DFT results

| crystal | symmetry | system | functional | cell volume per atom [Å³/atom] | lab value |
|---|---|---|---|---|---|
| Zr2MoAu | Fm-3m | +1% biaxial strain in the (001) plane | r2SCAN | 19.2 | - |
| BaSrMgWO₆ | F-43m | at 2.5 GPa | HSE06 | 12.6 | - |
| Si2TeS3 | C2 | - | LDA | 23.7 | - |
| Hf₆ZrTiPd₄ | I4mm | - | r2SCAN | 19.0 | - |
| Ra2YMoO6 | Fm-3m | +0.75% biaxial strain in the (001) plane | GAM | 16.0 | - |
| Mg₂HgZn₂Se₅ | I-4m2 | at 2 GPa | r2SCAN | 24.6 | - |
| CdB2SiO6 | R-3 | - | r2SCAN | 9.1 | - |
| CdI2-type HfS₂ | - | at 2 GPa | r²SCAN+D3(BJ) | 21.1 | - |
| Zn₂SO | Pm | - | MACE-MPA-0 (machine-learned potential) | 15.9 | - |
| LaPt₂Ag₂ | Fmmm | - | PET-MAD-S 1.6 (machine-learned potential) | 20.9 | - |
| Pd₅Sn | C2 | - | HSE06 | 15.6 | - |
| ordered Mg₁.₅Zn₀.₅Au | P4/mmm | - | PBEsol | 17.3 | - |
| InB₄N₅ | Imm2 | - | OFR2 | 7.4 | - |
| MoS₂ | P4₂/mnm | - | PBEsol | 17.9 | MoS2 (R3m): volume = 17.68 Å³/atom (diffraction) |
| Ti2RuZn | P4/mmm | - | HSE06 | 14.8 | - |
| Ag₂Au | I4/mmm | - | SCAN | 17.0 | - |
| La₂Ti₄CoIr₃ | Amm2 | - | r2SCAN | 19.4 | - |
| CuF₃ | R-3c | -2.4% biaxial strain in the (10-10) plane | r2SCAN | 11.5 | - |
| MgCdGe₂P₄ | I-4 | - | PBEsol | 22.0 | - |
| Zn₅S₂SeTe₂ | Cm | -2% biaxial strain in the (001) plane | r²SCAN+rVV10 | 22.7 | - |
| Ti2CSb | P63/mmc | - | PBEsol | 14.5 | - |
| wolframite-type GaTaO₄ | - | -2.4% biaxial strain in the (001) plane | B3LYP | 10.6 | - |
| AuC2N3 | Cmcm | +1.2% biaxial strain in the (001) plane | r²SCAN+D3(BJ) | 14.0 | - |
| TiPtCu₄ | F-43m | - | HSE06 | 12.8 | - |